Calculated properties

Mo8Ta in I4/mmm, at 3 GPa | DFT-r2SCAN | volume: 16 Å³ per atom
CuHg2SbS4 in I-42m | DFT-r2SCAN | mean electron effective mass: 0.46 electron masses
TlLiNa2I4 in Cmmm | DFT-r2SCAN | highest zone-centre vibration of the computed cell: 188.2 cm⁻¹
Al4BAs3Sb2 in R3m, at 2 GPa | DFT-r2SCAN (remark: without LO-TO splitting) | highest zone-center phonon frequency: 630 cm⁻¹
Ta3VPd4 in I4mm | DFT-r2SCAN | density of states within about 0.4 eV of the Fermi level: 0.732 states/eV per atom | highest zone-centre vibration of the computed cell: 229.5 cm⁻¹ | energy of mixing from TaPd and VPd in the P4/nmm structure: 19.48 meV/atom
Sn2SiN4 in P2_1/m | DFT-PBEsol | Vickers hardness (empirical estimate): 6.763 GPa | longitudinal speed of sound in a polycrystal: 6.328 km/s | transverse speed of sound in a polycrystal: 2.909 km/s | elastic Debye temperature: 401.0 K
ZnHgTe2 in I-42d, at 4.5 GPa | Stillinger-Weber (force field) | volume: 28 Å³ per atom
L12 Pd3Ti, +3% uniaxial deformation along [111], cell otherwise fixed | MEAM (force field) | energy relative to the unstrained cell: 10.79 meV/atom | uniaxial stress, positive in tension: 7.396 GPa
Bi2PdCaO6 in R3, at the lattice parameters of SrPdBi2O6 | DFT-PBEsol (remark: without LO-TO splitting) | highest zone-center phonon frequency: 588 cm⁻¹
Al3PAs2 in Imm2, at 4 GPa | DFT-r2SCAN | lattice constant a: 3.908 Å | lattice constant b: 11.72 Å | lattice constant c: 5.520 Å | density: 3.439 g/cm³ | mean distance to the nearest neighbour: 2.366 Å | shortest distance from Al to its first shell of neighbours: 2.339 Å
chalcopyrite MgSiP2 in I-42d, -0.75% uniaxial strain along [001] | DFT-HSE06 | calculated band gap: 2.0 eV [experiment: unstrained MgSiP2 (chalcopyrite, I-42d): band gap = 2.34 eV (UV-vis-NIR transmittance)]
Zn3PBrI2 in Pm | DFT (LDA) | mean electron effective mass: 0.18 electron masses
Cd3MgS4 in R3m | r²SCAN+D3(BJ) | static dielectric constant: 8
wurtzite BP in P63mc, +2% uniaxial strain along [11-20] | PET-OMat-S+D3(BJ) (machine-learned potential) | mean lattice thermal conductivity at 300 K: 379.9 W/(m K) | lattice thermal conductivity across the c axis at 300 K: 396.8 W/(m K) | lattice thermal conductivity along the c axis at 300 K: 346.0 W/(m K) | mean lattice thermal conductivity at 300 K with a single isotope of each element: 414.0 W/(m K) [experiment: unstrained BP (F-43m): thermal conductivity = 490 W/(m K), thermal conductivity = 350 W/(m K) (300 K); unstrained BP (cubic, F-43m): thermal conductivity = 500 W/(m K) (298 K)]
ZnCa2O3 in P-3m1 | r²SCAN+D4 | static dielectric constant: 21
Sn3PtLa2 in Imm2 | DFT-PBEsol | density of states within about 0.2 eV of the Fermi level: 0.543 states/eV per atom
TeO2 in C2/c | rVV10 | volume: 16 Å³ per atom [experiment: TeO2 (P41212): volume = 14.66 Å³/atom (diffraction)]
FeNaO6Br in P312 | DFT-PBEsol | formation energy: -0.7 eV per atom
Pb4PBiO in I4mm | LAK (remark: doubtful: it includes the strain energy of another functional's geometry) | formation energy: -0.2 eV per atom
Cd2SeTe in P4/mmm | DFT (LDA) | volume: 24 Å³ per atom
TiPdSi in P-62m | MACE-MPA-0 (machine-learned potential) | bulk modulus: 151 GPa
NbTa5C6 in P-62m | DFT-PBEsol (remark: doubtful: the cell and its end members may not have kept one structure) | energy of mixing from TaC and NbC in the P-62m structure: -13.56 meV/atom
Ga3AlP2Sb2 in R3m | PBE0 | volume: 25 Å³ per atom
Li2GeMoN4 in I-4, +2% biaxial strain in the (001) plane | DFT-HSE06 | strain normal to the (001) plane: -1.876 %
VGaO4 in C2/m, at the lattice parameters of AlVO4 | DFT-HSE06 | calculated band gap: 3.7 eV
TaSn2Se4Te2 in P3m1 | r²SCAN+D3(BJ) | density: 6.830 g/cm³ | mean distance to the nearest neighbour: 2.723 Å | lattice constant a: 3.793 Å | lattice constant c: 19.31 Å | mean distance from the Sn site to its 6 nearest neighbours: 2.752 Å
Rb2CsI3 in P-3m1 | DFT-HSE06 | volume: 54 Å³ per atom
TiSrO3 in R-3c | AM05 | volume: 12 Å³ per atom [experiment: TiSrO3 (Pm-3m): volume = 11.85 Å³/atom (diffraction)]
WKCsO2F4 in Cm | DFT-r2SCAN | formation energy: -2.7 eV per atom
HgCd4Se5 in R3m, at 8 GPa | DFT-PBEsol (remark: without LO-TO splitting) | highest zone-center phonon frequency: 227 cm⁻¹
double perovskite TaLaCa2O6 | optB86b-vdW | hole mass (harmonic mean over directions): 3.252 m_e
BaSrHf3Se8 in Cm, on the lattice of BaSrHf3S8 | DD-r²SCANH | calculated band gap: 2.0 eV